Computed values

Formula, Symmetry, System, measured, Theory, Remark, Result
AuGaGeSe4, I-4, +6.75% shear strain between [001] and [100], -, PET-OMat-S+D3(BJ) (machine-learned potential), -, energy relative to the unstrained cell 9.862 meV/atom; shear stress 1.955 GPa
LiAu, R-3m, -, -, PET-OMat-S (machine-learned potential), -, volume 16.1 Å³ per atom
RbScOSe, Pmm2, -, -, DFT (r2SCAN), -, formation energy -2.13 eV per atom
Sn2Ge3SSe4, Cm, "biaxially strained by +1% in the (001) plane, cell otherwise fixed", -, DFT-LDA, -, calculated band gap 0.21 eV
Sr5V4O15, P-3m1, -, -, PBE+U, -, magnetic moment 0.00 μB per atom
Sn2F3I, Cmcm, +1% uniaxial strain along [100], -, DFT-LDA, doubtful, electron effective mass 0.58 electron masses
Sc4CrB3, P63/mmc, -, -, DFT (PBE), -, largest spin moment on one atom 3.730 μB
LiZnSb, P4/nmm, (100)-plane biaxial strain: +1.5%, -, DFT (r2SCAN), doubtful, density of states within about 0.2 eV of the Fermi level 0.046 states/eV per atom
Mg5S4Se, I-4m2, -, -, PBE0, -, calculated smallest direct gap 4.773 eV
Ge3Si3N8, Pm, +1.5% uniaxial strain along [100], -, DFT (PBE), doubtful, hole mass (harmonic mean over directions) 1.384 m_e
NbMoS2Se2, P3m1, -, -, MACE-MPA-0 (machine-learned potential), doubtful: it includes the strain energy of another functional's geometry, formation energy -0.80 eV per atom
KBiNb2O6, P4/mmm, at p = 10 GPa, -, DFT (PBE), -, lattice constant a 3.970 Å; lattice constant c 8.015 Å; density 6.965 g/cm³; mean distance to the nearest neighbour 2.148 Å; shortest distance from Bi to its first shell of neighbours 2.800 Å; longest distance from Bi to its first shell of neighbours 2.807 Å
BaN2, C2/c, -2.4% axial strain in the [100] direction, "unstrained BaN2 (C2/c): volume 18.39 Å³/atom (295 K, diffraction)", DFT (r2SCAN), -, volume 18.3 Å³ per atom
NiSi, Pmmn, +1.2% biaxial strain in the (001) plane, -, DFT (PBE), -, "density of states within about 0.2 eV of the Fermi level 0.294 states/eV per atom; mean Fermi velocity 5.663 10⁵ m/s; energy relative to the unstrained cell 3.060 meV/atom; mean in-plane stress, positive in tension 3.610 GPa"
LaBiAl2O6, I-42m, (001)-plane biaxial strain: +2.4%, -, DFT (PBE), -, volume 11.4 Å³ per atom
Al4AsSb3, P3m1, -, -, rSCAN, -, hole mass (harmonic mean over directions) 0.235 m_e
Ba3ZrPb2O9, P4/mmm, -, -, WC, doubtful: it includes the strain energy of another functional's geometry, formation energy -2.36 eV per atom
Cs4GaVAs4, I222, (010)-plane biaxial strain: -1.2%, -, DFT-LDA, -, magnetic moment 0.01 μB per atom
δ2-MoN, -, -, MoN (P63mc): volume 10.01 Å³/atom (diffraction), PET-MAD-S 1.6 (machine-learned potential), -, volume 10.0 Å³ per atom
YRu3Si2, P6/mmm, (10-10)-plane biaxial strain: +3%, -, DFT (PBEsol), -, "energy relative to the unstrained cell 28.38 meV/atom; mean in-plane stress, positive in tension 9.425 GPa"
ZnCdBi4Se8, C2, -, -, DFT (PBEsol), -, calculated smallest direct gap 0.374 eV
Ge7Si3, R3m, -1% axial strain in the [11-20] direction, -, DFT (PBEsol), doubtful: the gap is so narrow that the bands may be inverted, hole mass (harmonic mean over directions) 0.070 m_e
NbTi3O8, R-3m, at p = 2.5 GPa, -, SevenNet-0 (machine-learned potential), -, volume 9.6 Å³ per atom
Hf2W, Fmmm, -, -, SCAN, doubtful: it includes the strain energy of another functional's geometry, formation energy 0.19 eV per atom
YAgSTe, Pmm2, (001)-plane biaxial strain: -2%, -, DFT (PBEsol), doubtful: the gap is so narrow that the bands may be inverted, electron effective mass 0.53 electron masses
MgCdZn2Te4, Pm, -, -, MACE-MPA-0+D3(BJ) (machine-learned potential), -, bulk modulus 45 GPa
YScInN3, Imm2, -, -, HSE03, -, calculated smallest direct gap 2.481 eV
CrMnSb2, P-3m1, -, -, DFT (r2SCAN), -, density of states within about 0.2 eV of the Fermi level 0.410 states/eV per atom; mean Fermi velocity 5.684 10⁵ m/s; spin polarisation near the Fermi level 22.96 %; largest spin moment on one atom 3.674 μB
Cu2ScGaO4, P-3m1, -, -, DFT (PBEsol), -, formation energy -1.90 eV per atom
OsGe, P213, -, -, PET-OMAD-S+D3(BJ) (machine-learned potential), without LO-TO splitting, highest zone-center phonon 311 cm⁻¹
Mg2NiGaO5, Ima2, -, -, PBE+U, -, lattice constant a 13.93 Å; lattice constant b 5.197 Å; lattice constant c 5.179 Å
Al5PAs2Sb2, Cm, -2.4% axial strain in the [001] direction, -, DFT (r2SCAN), -, electron effective mass 0.36 electron masses